- Al$_{2}$AsSb (#216): r2SCAN+D3(BJ) (remark: doubtful: it includes the strain energy of another functional's geometry) E − E(P$\bar{4}$m2 ordering) 7.964 meV per atom
- MgNi4S6 (R-3), -0.5% uniaxial strain along [0001]: DFT-PBEsol density of states N(E) averaged over approximately E$_{F}$ ± 0.4 eV 0.585 states/eV per atom, strain energy per atom 0.139 meV per atom, uniaxial stress (tension positive) -0.552 GPa
- HfCoSi (#216): DFT-PBE frequency of the lowest Γ-point optical mode (negative values denote imaginary frequencies) 190.0 cm^-1
- Cu$_{3}$Zn$_{3}$OS$_{5}$ (#156), at 1 GPa: PBE+D3(BJ) lattice constant a 3.695 angstrom, unit cell dimension c 17.28 angstrom, ρ 4.577 g/cm^3, average nearest-neighbour interatomic distance 2.138 angstrom, minimum distance from S to its nearest neighbors 1.657 angstrom, largest S–ligand distance in the first coordination shell 2.358 angstrom
- h-BN, +3% biaxial strain in the (0001) plane: DFT (r2SCAN) effective mass of electrons 0.54 m_0
- 4H-SiC: HSE06@PBE theoretical E$_{g}$ 3.20 eV [expt.: band gap = 3.23 eV (4H, approximate)]
- CsNaAu2 (P4/mmm): DFT-PBE V/N 30.9 A^3/atom
- hexagonal Gd$_{2}$O$_{3}$: hybrid DFT (HSE06) theoretical E$_{g}$ 5.49 eV [expt.: Gd2O3 (Ia-3): band gap = 5.4 eV (at an unstated temperature)]
- In$_{2}$AlAs$_{3}$ (#119), -3.6% biaxial strain in the (110) plane: DFT-PBE (remark: without LO-TO splitting) maximum zone-center phonon frequency (no LO-TO splitting) 338 cm^-1
- TaNb$_{2}$N$_{3}$ (#71): DFT-PBE lattice constant a 3.112 angstrom, b lattice parameter 4.416 angstrom, unit cell dimension c 9.430 angstrom, ρ 10.48 g/cm^3, average nearest-neighbour interatomic distance 2.188 angstrom
- SrZrNi4P4 (C2/m): DFT-PBE density of states N(E) averaged over approximately E$_{F}$ ± 0.2 eV 0.327 states/eV per atom
- InB$_{2}$N$_{3}$ (#42): rev-vdW-DF2 ρ 4.502 g/cm^3, average nearest-neighbour interatomic distance 1.565 angstrom, lattice constant a 6.316 angstrom, b lattice parameter 8.512 angstrom, unit cell dimension c 4.898 angstrom, average In-site bond length (3 nearest neighbors) 2.042 angstrom
- Ba$_{2}$SnTiO$_{6}$ (#99), +3% shear strain between [001] and [100]: DFT (LDA) effective mass of electrons 0.50 m_0
- HgZnTe$_{2}$ (#160), +2.4% biaxial strain in the (11-20) plane: Stillinger-Weber (force field) V/N 31.6 A^3/atom
- Al3GaSb4 (P-43m), -2% biaxial strain in the (001) plane: DFT-PBEsol strain energy per atom 6.262 meV per atom, mean in-plane stress (negative in compression) -1.751 GPa
- CuAu-ordered GaAlN2 (P-4m2): DFT-PBE V/N 11.2 A^3/atom